r2SCAN predicts that CuNa2F4 (space group P2_1/c, no. 14) has a largest atomic moment of 0.77 μB, a magnetisation of 0.14 T and a lead of parallel spins over the best other order of 0.0 meV per magnetic atom.

PBE gives ZrLi2S3 (space group P2_1/m, no. 11) a calculated least direct gap of 1.27 eV.

r2SCAN gives the (110) surface plane of CoTa4Si (space group I422, no. 97) (without spin polarization) a surface energy of 3.00 J/m2.

r2SCAN gives Zn2Mn6CN (space group P4/mmm, no. 123) (remark: the magnetic order is undecided) a largest atomic moment of 3.27 μB, a magnetisation of 0.54 T, a size of the spin polarisation at Fermi level of 15 % and a lead of parallel spins over the best other order of -18 meV per magnetic atom.

r2SCAN+U gives VMnRb2Cl6 (space group Fm-3m, no. 225) a density of 3.18 g/cm³ and an energy above competing phases of 21 meV/atom.

r2SCAN gives HfCrLiSe4 (space group P2/m, no. 10) a calculated band gap of 1.04 eV.

PBE gives Zn7U4Ge6 (space group Im-3m, no. 229) a density of 9.69 g/cm³, a cohesive energy of 3.36 eV/atom and a states at Fermi level of 0.91 per eV per atom.

r2SCAN gives BeSrO2 (space group C2/c, no. 15) (without spin polarization) an energy of formation of -2.98 eV/atom.

When K2B12H12 (Fm-3) is measured, the volume is 11.55 Å³/atom (diffraction). r2SCAN gives K2B12H12 (space group Ama2, no. 40) (without spin polarization) a volume of 10.7 Å³/atom.

r2SCAN predicts that K3NiO2(O2)2 (space group P-1) has an energy of formation of -1.07 eV/atom.

As measured, CrAgSe2 (ordered layered phase, R3m) has a band gap of 0.5 eV (single crystal, optical conductivity from reflectivity). HSE06 predicts that CrAgSe2 (space group P6_3mc, no. 186) has a calculated band gap of 0.91 eV.

PBE force theorem gives Co5H (space group I4/m, no. 87) (transition: Curie) a Curie-Weiss temperature by the force theorem of 1417 K, a magnon bandwidth by the force theorem of 686 meV and a spin-wave stiffness by the force theorem of 627 meV Å².